First-principles data

Crystal	Symmetry	Case	Method	Bulk elastic modulus [GPa]	experiment
Pd6SnSb	Fm-3m	-	r2SCAN	162	-
GdV2B6	P6/mmm	-	r2SCAN	237	-
KPd2AlO6	P-31m	-	r2SCAN+rVV10	68	-
Th4C3	Pm-3m	-	r2SCAN	118	-
PbMgGe2O6	P-3	-	r2SCAN+rVV10	64	-
pyrite-type PbO2	Pa-3	-	r2SCAN	161	PbO2 (rutile type, P42/mnm): bulk modulus = 175 GPa
CaCu4As2	R-3m	-	r2SCAN	90	-
Na2WS4	P-421c	-	PBE	13	-
titanium carbosilicide MAX phase	-	-	PBE	184	bulk modulus = 187 GPa (polycrystal)
ordered Hf0.5Zr0.5Zn	Fm-3m	-	r2SCAN	120	-
ordered EuI1.25Br0.75	Pm	-	r2SCAN+rVV10	33	-
Sc2Co3Si	P63/mmc	no spin	r2SCAN	168	-
WCoGe	Pnma	no spin	r2SCAN	239	-
LiNdSeS	R3m	-	r2SCAN	43	-
LuNiC2	Amm2	-	r2SCAN	178	-
Nb7Sb	Im-3m	-	PBE	171	-
TaRe	Pm-3m	-	r2SCAN	299	-
YGa2	P6/mmm	-	PBE	74	-
CsScF4	P4/mmm	-	r2SCAN+rVV10	51	-
TiFeBeSi	F-43m	-	r2SCAN	203	-
HfRe	Pm-3m	-	r2SCAN	218	-
SrBeSi	P63/mmc	-	r2SCAN	59	-
CsMoO2N	Pbcm	-	r2SCAN	22	-
CeZrF7	P21	-	r2SCAN+U	46	-